Calculated properties

* PbSi2C3 (P63mc), neutral Si antisite on the Pb site (Si_Pb), supercell of 36 atoms: HSE06@PBE calculated widest gap in the density of states around EF 1.194 eV, calculated ε(lowest unoccupied) − ε(highest occupied) 1.194 eV
* In4GaSc3N8 (P3m1): mBJ calculated widest gap in the density of states around EF 1.830 eV, calculated ε(lowest unoccupied) − ε(highest occupied) 1.830 eV
* ordered Cs0.5K0.5Cl (P21/m), neutral missing Cl atom (v_Cl) (7-fold site), supercell of 32 atoms: LAK calculated widest gap in the density of states around EF 4.365 eV, calculated ε(lowest unoccupied) − ε(highest occupied) 0.332 eV
* AlIn2N3 (P-3m1): DFT-r2SCAN calculated widest gap in the density of states around EF 1.453 eV, calculated ε(lowest unoccupied) − ε(highest occupied) 1.453 eV
* ordered Mg0.5Zn0.5Se (R-3m), neutral Se self-interstitial (Se_i), supercell of 28 atoms: r²SCANh calculated widest gap in the density of states around EF 2.128 eV, calculated ε(lowest unoccupied) − ε(highest occupied) 2.128 eV
* In5P3As2 (Cm): HSE06+D3(BJ) calculated widest gap in the density of states around EF 1.066 eV, calculated ε(lowest unoccupied) − ε(highest occupied) 1.066 eV; vs lab value: In5P3As2 (alloy, F-43m): band gap 0.93 eV (film, 4 K, photoluminescence)
* ordered Sn0.75Ge0.25O2 (Pmmm): HSE06@PBE calculated widest gap in the density of states around EF 2.612 eV, calculated ε(lowest unoccupied) − ε(highest occupied) 2.612 eV
* hexagonal perovskite MgCsCl3, neutral missing Cl atom (v_Cl), supercell of 30 atoms: DFT-HSE06 calculated widest gap in the density of states around EF 4.105 eV, calculated ε(lowest unoccupied) − ε(highest occupied) 1.455 eV, total spin moment ms of the cell 1 Bohr magnetons, largest on-site spin moment 0.048 Bohr magnetons; vs lab value: undoped MgCsCl3 (P63/mmc): band gap 8.5 eV
* ordered Ge0.25Si0.75O2 (C2/m): PBE+D3(BJ) calculated widest gap in the density of states around EF 3.899 eV, calculated ε(lowest unoccupied) − ε(highest occupied) 3.899 eV
* Ge5Si7 (P1), Al substituting for Ge (site 5 of 5), 1 in 10: DFT-PBEsol calculated widest gap in the density of states around EF 0.308 eV, calculated ε(lowest unoccupied) − ε(highest occupied) 0.000 eV
* ordered CdS0.6Se0.4 (Cm): mBJ calculated widest gap in the density of states around EF 2.089 eV, calculated ε(lowest unoccupied) − ε(highest occupied) 2.089 eV
* ordered ScIn0.5Ga0.5O3 (R3), neutral Cu at an interstitial site (Cu_i), supercell of 40 atoms: DFT-r2SCAN calculated widest gap in the density of states around EF 2.473 eV, calculated ε(lowest unoccupied) − ε(highest occupied) 0.000 eV